DFT results

formula  symmetry  theory  ΔEf [eV/atom]  lab value
wurtzite aluminium nitride  -  DFT-r2SCAN  -1.64  formation enthalpy = -318 kJ/mol (hexagonal, 298 K)
Bi2Ca5Te2S6  P-3m1  r2SCAN+rVV10  -1.75  -
GeAs4Te7  P-3m1  r2SCAN+D4  0.01  -
vonsenite (Fe3O5B)  -  r2SCAN+U  -1.91  -
intermetallic DyAl3  R-3m  DFT-r2SCAN  -0.47  -
intermetallic MnCo5Ga2  I4/mmm  DFT-r2SCAN  -0.14  -
Al2O3 (aluminium oxide)  Cmc2_1  DFT-r2SCAN  -3.21  Al2O3 (phase not stated): formation enthalpy = -3.474 eV/atom (298.15 K)
barium thorium antimonide BaThSb2  I4_1/amd  DFT-r2SCAN  -1.20  -
intermetallic Mn3Zn5  Cmmm  DFT-r2SCAN  -0.09  -
strontium magnesium iron oxide SrMgFe4O7  Cc  r2SCAN+U  -2.00  -
CsLaTe2  R-3m  r2SCAN+rVV10  -1.76  -
MgCaSrSi2O7  P2_1  DFT-r2SCAN  -3.23  -
sodium copper fluoride NaCu3F7  C2/c  r2SCAN+U+rVV10  -2.09  -
orthorhombic CuSrO2  -  r2SCAN+U  -1.99  -
SnZn2SiAs4  I-4  DFT-r2SCAN  -0.26  -
Ca3(AsO4)2 (calcium orthoarsenate)  R-3m  r2SCAN+rVV10  -2.53  Ca3(AsO4)2 (R3c): formation enthalpy = -2.6553 eV/atom (298 K)
cobalt zinc silicide Co2ZnSi  P4/mmm  DFT-r2SCAN  -0.27  -
praseodymium palladium phosphide Pr2Pd3P4  P-4m2  DFT-r2SCAN  -1.09  -
manganese oxide Mn5O8  C2/m  PBE0  -1.83  -
intermetallic AuGa  Pnma  DFT-r2SCAN  -0.22  -
alpha-RbN3  I4/mcm  DFT-r2SCAN  -0.18  formation enthalpy = -0.4184 kJ/mol (298 K, tabulated standard enthalpy of formation)
lanthanum silver silicide LaAg2Si2  I4/mmm  DFT-r2SCAN  -0.49  -
alpha-manganese(II) molybdate  -  r2SCANh  -2.16  formation enthalpy = -284.8 kcal/mol (298 K, solution calorimetry)
Ti4MoCo  P-3m1  DFT-r2SCAN  -0.09  -